First-principles data

Calculations on MgBeSe2 in I-42d with a hybrid's calculation of manganese's light (HSE06 ΔSCF on r²SCAN+U's structure, scaled to measurement) yield an energy of Mn²⁺'s emission of 2.13 eV.
With r²SCAN, we obtain for a (0001) slab of TmPtAs in P-6m2 a surface energy of 1.36 J/m2.
Calculations on MnAu3Sn4 in P3m1 with r²SCAN yield a density of 10.03 g/cm³, an energy above competing phases of 47 meV/atom, a cohesive energy of 3.43 eV/atom and a states at Fermi level of 0.36 per eV per atom.
Calculations on Ti4C3As in P63/mmc with r²SCAN yield a formation energy of -1.00 eV/atom.
With r²SCAN+U, we obtain for RbK6Mo3O13 in P-1 a formation energy of -2.07 eV/atom.
With r²SCAN, we obtain for LiAcMgN2 in P2/m a shear modulus of 60 GPa and a Young's modulus of 151 GPa.
Calculations on Ga32As31 in P-43m with r²SCAN+rVV10 yield a net magnetic moment of 0.00 μB/atom.
Calculations on Mg6PdO8 in Fm-3m with r²SCAN yield a density of 4.24 g/cm³ and a cohesive energy of 4.99 eV/atom.
With r²SCAN, we obtain for MnScVO4 in P4122 a volume of 11.4 Å³/atom.
With r²SCAN, we obtain for CaNi5 in P6/mmm a largest atomic moment of 0.62 μB, a magnetisation of 0.38 T, a size of the spin polarisation at Fermi level of 69 % and a lead of parallel spins over the best other order of 30 meV per magnetic atom.
Calculations on Pb2MgNb2O10 in P42/mnm with HSE yield a calculated band gap of 2.98 eV.
With PBEsol against the same structure relaxed again, we obtain for ErNiSn in P63mc (compare: structure) an energy in PBEsol above the lower structure in its try's report of 53 meV per atom.